Calculated properties

formula, space group, system, theory, remark, result, observed
Au2TeS, Cmc21, -, OFR2, doubtful: it relaxed to a cell whose proportions differ from the given one's by over 8%, density of states within about 0.2 eV of the Fermi level 0.150 states/eV per atom, -
AsNO, Cc, -, PET-OMAD-S (machine-learned potential), -, volume 15 Å³ per atom, -
Te2As2S, R-3m, -, LDA, without LO-TO splitting, highest zone-center phonon frequency 236 cm⁻¹, -
Zr6N, P-31m, -, PET-MAD-S 1.6 (machine-learned potential), -, volume 21 Å³ per atom, -
Rb3BAs2, C2/c, at 1.5 GPa, HSE06, without LO-TO splitting, highest zone-center phonon frequency 1010 cm⁻¹, -
PdAuNiSn2, P3m1, -0.5% biaxial strain in the (10-10) plane, PBEsol, -, volume 18 Å³ per atom, -
CdHg2ZnTe4, Cm, -, HSE06, -, calculated band gap 0.8 eV, -
ZnS, P42/mnm, -, r²SCAN, -, formation energy -0.9 eV per atom, "ZnS (F-43m): formation enthalpy -206 kJ/mol (298 K, thermochemical tables)"
BeZn2SeTe2, P63mc, -, PBEsol, -, formation energy -0.5 eV per atom, -
Ta4Nb, R-3m, -, MACE-MPA-0 (machine-learned potential), -, shear modulus (Hill average) 31.66 GPa; Young's modulus (Hill average) 90.01 GPa; elastic constant C11 230.1 GPa; elastic constant C12 167.8 GPa; elastic constant C13 171.7 GPa; elastic constant C33 232.6 GPa, -
YLaCu, Cmcm, -, WC, -, density of states within about 0.2 eV of the Fermi level 1.285 states/eV per atom, -
InGaAl2Sb4, P-4m2, at 2 GPa, LDA, -, calculated smallest direct gap 0.485 eV, -
HfAs2O6F2, P-3m1, on the lattice of HfP2O6F2, LDA, -, calculated band gap 4.1 eV, -
SrMg2F6, P-31m, -, PBEsol, -, mean electron effective mass 0.53 electron masses, -
ScAlO3, R3c, -, r2SCANh, -, calculated band gap 6.3 eV, -
InAl2Se3, C2/m, -, rVV10, -, mean electron effective mass 0.24 electron masses, -